Calculated properties

Formula; Space group; System; Theory; Remark; Result; experimental value
CaZnOS; P6₃mc; -; SevenNet-0 (machine-learned potential); -; V/N 17.7 Å^3/atom; -
WCr₅; Cmmm; -; SevenNet-0 (machine-learned potential); -; "shear modulus (VRH average) 35.18 GPa; Hill-averaged Young's modulus 100.2 GPa; maximum zone-centre phonon frequency ω_max of the modelled cell 304.2 1/cm; Poisson's ratio (Hill) 0.425; speed of sound (longitudinal, polycrystalline) 5.213 km s⁻¹; transverse sound velocity v_t of the polycrystalline aggregate 1.885 km s⁻¹"; -
PtPdFe₃; I4mm; -; EAM (force field); -; V/N 12.4 Å^3/atom; -
ZrHfCrSe; Amm2; 1 + 1 superlattice; MS2; doubtful: it includes the strain energy of another functional's geometry; formation energy from the elements -0.34 eV atom⁻¹; -
K₂TiCl₅; P4/mmm; -; MACE-MPA-0 (machine-learned potential); -; bulk modulus 15 GPa; -
CeAuGe; P63mc; -; DFT (PBEsol); -; formation energy from the elements -0.73 eV atom⁻¹; -
HfZrSSe3; Pm; -; HSE06+D3(BJ); -; median optical excitation energy 4.408 eV; -
Sb2SSe2; -; sheet, two layers, turned 180°, Se over Se; r2SCAN+D3(BJ); -; conduction band minimum below the vacuum level 4.79 eV; -
RhAl2; Fm-3m; -; DFT (PBEsol); -; V/N 16.5 Å^3/atom; -
ordered KAlSe₀.₅S₁.₅; Cm; -; PET-OMAD-S+D3(BJ) (machine-learned potential); -; "shear modulus (VRH average) 38.81 GPa; Hill-averaged Young's modulus 95.44 GPa; maximum zone-centre phonon frequency ω_max of the modelled cell 431.9 1/cm; Poisson's ratio (Hill) 0.230; speed of sound (longitudinal, polycrystalline) 5.897 km s⁻¹; transverse sound velocity v_t of the polycrystalline aggregate 3.494 km s⁻¹"; -
Ni₄In₃Sn₃; P2/c; 2 + 2 superlattice; HISS; -; V/N 17.5 Å^3/atom; -
LiAuP₂; Cc; -; N12; doubtful: it includes the strain energy of another functional's geometry; formation energy from the elements -0.28 eV atom⁻¹; -
fluorite-type PtAl₂; Fm-3m; -; HSE06 hybrid DFT; -; V/N 17.2 Å^3/atom; volume 17.20 Å³/atom (diffraction)
TiO₂-II; -; -; r2SCAN meta-GGA; doubtful: two programs disagree under PBEsol; "optical reflectance for 589 nm light 22.41 %; imaginary refractive index (193 nm) 1.180"; -
Ru₃Co₂Cu; P3m1; -; DFT-LDA; doubtful: it includes the strain energy of another functional's geometry; formation energy from the elements 0.15 eV atom⁻¹; -
monoclinic fergusonite LuNbO₄; -; -; DFT (PBEsol); -; formation energy from the elements -3.25 eV atom⁻¹; -